crystal, space group, case, measured, method, result
Lu₃O₄I, "Cmcm, No. 63", -, -, HSE06, theoretical electronic band gap 5.01 eV
NaPS₃, "P2₁, No. 4", -, -, r²SCAN, atomic volume 24.0 Å3/atom
KBa₂GaSe₄, "I-42m, No. 121", start: HSE06, -, derived from G0W0@HSE06, one-shot GW bandgap correction ΔE_g on top of HSE06 0.76 eV
Co₂NCl, "Pna2₁, No. 33", -, -, r²SCAN+rVV10, ρ 4.93 g cm⁻³; energy relative to the most stable decomposition products 248 meV per atom; energy of cohesion 4.19 eV/atom
Sc₆Be₁₆Ge₇, "Fm-3m, No. 225", -, -, r²SCAN, ρ 4.15 g cm⁻³; energy relative to the most stable decomposition products 363 meV per atom; energy of cohesion 3.92 eV/atom; DOS(E_F) 0.32 per eV per atom
t-HfO₂, -, -, "HfO2 (phase not stated): smallest direct gap = 5.9 eV, density = 10.2 g/cm³", HSE06, theoretical minimum direct band gap 6.41 eV; ρ 10.54 g cm⁻³; energy relative to the most stable decomposition products 50 meV per atom
Ac3BiSe3, R3c, -, -, HSE06, theoretical electronic band gap 1.13 eV
KFeO2, Cmcm, -, "KFeO2 (Pbca): ordered moment = 3.91 μB (for Fe, neutron powder diffraction)", r²SCAN+U, maximum local magnetic moment 3.64 Bohr magnetons; saturation magnetisation μ_0M_s 0.00 T; energetic preference for ferromagnetism over the lowest-lying alternative ordering -342 meV per magnetic atom